Simulation summary

ordered PbTe0.5S0.5 (P4/mmm), strained +1.8% in shear between [110] and [001]; hybrid DFT (HSE06); calculated band-gap energy 0.59 eV
SrCa3Hg2Sn2 (P-4m2); WC (remark: doubtful: the gap is so narrow that the bands may be crossed or inverted); calculated band-gap energy 0.11 eV
dihafnium sulfide (P63/mmc), at a pressure of 12 GPa; DFT-LDA; calculated band-gap energy 0.00 eV
Li5HfP3 (C2/c), -2.4% (001) biaxial strain; PBE0@PBE; calculated band-gap energy 2.34 eV
ordered Ge0.25Si0.75 (Cm); DFT (r2SCAN); calculated band-gap energy 0.67 eV
ZrCd2 (I4/mmm), +3% biaxial strain parallel to (001), zero out-of-plane strain; DFT (PBEsol); calculated band-gap energy 0.00 eV
Sn3ZnO4 (Cm); HSE06@PBE; calculated band-gap energy 2.07 eV
HfW3Si8 (Cmmm); DFT (PBE); calculated band-gap energy 0.00 eV
AlVO4 (I-4m2), +1% biaxial strain in the (100) plane, other dimensions held; PBE0; calculated band-gap energy 2.39 eV
CaPbF4 (R-3m), +1% (0001) biaxial strain; DFT (PBEsol); calculated band-gap energy 4.51 eV
ScPb2BiO6 (Pmm2); DFT (PBE) (remark: doubtful: the gap is so narrow that the bands may be crossed or inverted); calculated band-gap energy 0.05 eV
titanium disilicide (Immm); DFT (PBE); calculated band-gap energy 0.00 eV; vs measured: TiSi2 (ε): band gap = 0 eV (metallic, no gap)
Sc3Al2N5 (C2/m); RPBE; calculated band-gap energy 0.75 eV
rock salt potassium fluoride, at a pressure of 4 GPa; DFT (PBE); calculated band-gap energy 6.56 eV; vs measured: KF (Fm-3m) at ambient pressure: band gap = 10.8 eV
ordered Mg0.5Zn0.5O (P-4m2), -1.2% (100) biaxial strain; DFT-LDA; calculated band-gap energy 1.84 eV; vs measured: Mg0.5Zn0.5O (alloy, P63mc): band gap = 4.5 eV (film)
Pt7Si4 (Imm2); optB88-vdW; calculated band-gap energy 0.00 eV